Calculated properties

Zr8Co2CuNi (#89) was studied in r²SCAN, where its cell volume per atom equals 18.4 Å^3/atom.
AgPbBi (#12) was studied in N12, where its cell volume per atom equals 28.3 Å^3/atom.
SnSeS (P2/m) was studied in SCAN+rVV10, where its cell volume per atom equals 25.2 Å^3/atom.
Within r2SCAN+D3(BJ), AlInO2Cl2 (#25) is found to have a cell volume per atom of 17.0 Å^3/atom.
CuAgHgSnS4 (#82) ((001)-plane biaxial strain: +2.25%) was studied in PET-MAD-S 1.6 (machine-learned potential), where its cell volume per atom equals 23.2 Å^3/atom.
ScMoN3 (#40) was studied in SCAN+rVV10, where its cell volume per atom equals 13.0 Å^3/atom.
Within r²SCAN, TaAlC2 (#123) is found to have a cell volume per atom of 10.5 Å^3/atom.
Within HSE06, LaCu2Ga (#166) is found to have a cell volume per atom of 19.8 Å^3/atom.
Within HSEsol+SOC, Ba2Mn2FeCoP4 (#21) (9 GPa) is found to have a cell volume per atom of 15.8 Å^3/atom.
Ag2B2SeTe3 (#5) ((001)-plane biaxial strain: +1.5%) was studied in GGA-PBEsol, where its cell volume per atom equals 22.4 Å^3/atom.
Within PET-MAD-S 1.6 (machine-learned potential), Ni2AuCd (P4/mmm) (+0.5% uniaxial strain along [100]) is found to have a cell volume per atom of 14.2 Å^3/atom.
Within GGA-PBEsol, Pb2SnSTe2 (P3m1) is found to have a cell volume per atom of 29.8 Å^3/atom.
KYS2 (#164) was studied in SCAN, where its cell volume per atom equals 26.0 Å^3/atom. As measured, KYS2 (R-3m) has a volume of 25.54 Å³/atom (293 K, diffraction).
Within PET-MAD-S 1.6+D3(BJ) (machine-learned potential), AlAsSiSe (#156) (ε_[11-20] = +2%, uniaxial) is found to have a cell volume per atom of 23.8 Å^3/atom.
Within GGA-PBEsol, BaZrN2 (#129) (4 GPa) is found to have a cell volume per atom of 17.2 Å^3/atom.
Within r²SCAN, Sr2AuSb (#139) is found to have a cell volume per atom of 30.6 Å^3/atom.